First-principles data

Q: What does GGA-PBE give for Pb2AlNbO6 (P4/mmm)?
A: The density is 8.355 g/cm³, the mean distance to the nearest neighbour is 2.107 Å, the lattice constant a is 3.984 Å, the lattice constant c is 7.891 Å and the mean distance from the Al site to its 6 nearest neighbours is 1.978 Å.

Q: What does r²SCAN give for NiSnO3 (R3c)?
A: The density is 6.808 g/cm³, the mean distance to the nearest neighbour is 2.038 Å, the lattice constant a is 5.216 Å, the lattice constant c is 14.00 Å and the mean distance from the Sn site to its 6 nearest neighbours is 2.085 Å.

Task: estimate the PBE+D3(BJ) result for Li2CaZrO4 (P-3m1).
Answer: density 3.352 g/cm³, mean distance to the nearest neighbour 2.080 Å, lattice constant a 3.247 Å, lattice constant c 11.35 Å and mean distance from the Zr site to its 6 nearest neighbours 2.114 Å

Q: What does r²SCAN give for cubic Rb2Te?
A: The density is 3.163 g/cm³, the mean distance to the nearest neighbour is 3.706 Å, the lattice constant a is 8.558 Å and the mean distance from the Rb site to its 4 nearest neighbours is 3.706 Å.
As measured, it has a = 8.49 Å (powder). As measured, Rb2Te (phase not stated) has a density of 3.62 g/cm³ (pycnometric).

Task: estimate the GGA-PBEsol result for HfGeSi2O8 (I-4m2).
Answer: density 5.962 g/cm³, mean distance to the nearest neighbour 1.699 Å, lattice constant a 6.360 Å, lattice constant c 5.993 Å and mean distance from the Ge site to its 8 nearest neighbours 2.107 Å

Task: estimate the r²SCAN result for Zn2PH (P-6m2).
Answer: density 4.221 g/cm³, mean distance to the nearest neighbour 2.302 Å, lattice constant a 3.987 Å, lattice constant c 4.650 Å and mean distance from the H site to its 5 nearest neighbours 2.311 Å

Q: What does r²SCAN give for Cd3STe2 (I4/mmm)?
A: The density is 6.630 g/cm³, the mean distance to the nearest neighbour is 2.793 Å, the lattice constant a is 4.172 Å, the lattice constant c is 17.98 Å and the mean distance from the Cd site to its 6 nearest neighbours is 2.971 Å.

Q: What does r²SCAN give for NaBiS2 (R-3m)?
A: The density is 5.144 g/cm³, the mean distance to the nearest neighbour is 2.860 Å, the lattice constant a is 4.044 Å, the lattice constant c is 20.25 Å and the shortest distance from Bi to another atom is 2.838 Å.

Q: What does GGA-PBE give for Ti3Pd3GeSi2 (P-62m)?
A: The density is 7.114 g/cm³, the mean distance to the nearest neighbour is 2.532 Å, the lattice constant a is 6.496 Å, the lattice constant c is 3.780 Å and the mean distance from the Pd site to its 12 nearest neighbours is 2.803 Å.

Task: estimate the GGA-PBEsol result for Pb2SnTiO6 (P4/mmm) (remark: doubtful).
Answer: density 8.774 g/cm³

Q: What does GGA-PBE give for Al3InP4 (P-43m)?
A: The density is 3.004 g/cm³, the mean distance to the nearest neighbour is 2.414 Å, the lattice constant a is 5.612 Å and the mean distance from the P site to its 4 nearest neighbours is 2.432 Å.

Q: What does GGA-PBE give for TiCuSb (P63/mmc)?
A: The density is 7.572 g/cm³, the mean distance to the nearest neighbour is 2.703 Å, the lattice constant a is 4.524 Å, the lattice constant c is 5.769 Å and the mean distance from the Sb site to its 11 nearest neighbours is 2.864 Å.